First-principles data

SrNiZn (space group Pnma) / DFT (r2SCAN) / mass per unit volume: 5.71 g/cc / energy relative to competing phases: 105 meV per atom / energy of cohesion: 2.73 eV atom⁻¹ / density of states at the Fermi level: 0.45 per eV per atom
In2AsP (space group P-4m2), interstitial Cu / the study of a defect (r²SCAN+rVV10, against HSE06's band edges) / mid-gap defect formation energy in the most favourable chemical-potential limit: 0.95 eV / formation energy of the interstitial with the Fermi level at midgap, referenced to the pure element: 0.95 eV
rhombohedral intermetallic HgPb4 (space group R-3m) / r²SCAN+rVV10 / mass per unit volume: 11.72 g/cc / energy relative to competing phases: 10 meV per atom / energy of cohesion: 2.62 eV atom⁻¹ / density of states at the Fermi level: 0.48 per eV per atom; vs experimental value: Hg0.2Pb0.8 (fcc solid solution, Fm-3m): density 11.8 g/cm³ (X-ray density)
tetragonal zirconium tin telluride ZrSnTe (space group P4/nmm), (001) facet / DFT (r2SCAN) / work function: 4.71 eV
tetragonal ZnBeSi2N4 (space group I-4) / DFT (r2SCAN) / V/N: 9.3 Å³ per atom
orthorhombic intermetallic HfVIr (space group Imma) / DFT (r2SCAN) / magnetization M: 0.00 μB/atom
ilmenite-type magnesium metastannate (space group R-3) / hybrid DFT (HSE06) / HSE06 Fermi surface complexity factor for electrons: 1 / me* (HSE06, lightest direction): 0.32 m_e / HSE06 electron effective mass along the heaviest direction: 0.34 m_e / assured Fermi surface complexity factor for electrons from HSE06: 1 / assured electron DOS mass mde calculated with the HSE06 hybrid functional: 0.32 m_e / minimum direct CB1–CB2 splitting near the CBM (HSE06, up to 5 eV): 3.34 eV
BiGeTe3 (space group R-3), against: InP / G₀W₀@r²SCAN / quasi-particle gap from single-shot GW: 0.94 eV
monoclinic Cu2HgGeSeS3 (space group Cm) / DFT (r2SCAN) / magnetization M: 0.00 μB/atom
orthorhombic Y2B3C2 (space group Cmmm) / DFT (LDA) / V/N: 11.5 Å³ per atom; vs experimental value: volume 12.16 Å³/atom (diffraction)
tetragonal intermetallic MgPd2Cu (space group I4/mmm) / r²SCAN with the RPA's correction / mean formation energy of a set of vacancies (RPA-corrected): 1.22 eV
monoclinic strontium gallium lead nitride Sr2GaPbN (space group P2_1/m), point defect V_{N}⁰, N-rich conditions / DFT (r2SCAN) / ΔEf: 1.65 eV